Computed values

Cd2AsCl (space group R3m) was studied in GGA-PBEsol, where its average volume per atom equals 29 Å3/atom.

Measurements on Li (R-3m) find a volume of 21.06 Å³/atom (20 K, diffraction). Within PBE+D3, 9R Li (space group R-3m) is found to have an average volume per atom of 19 Å3/atom.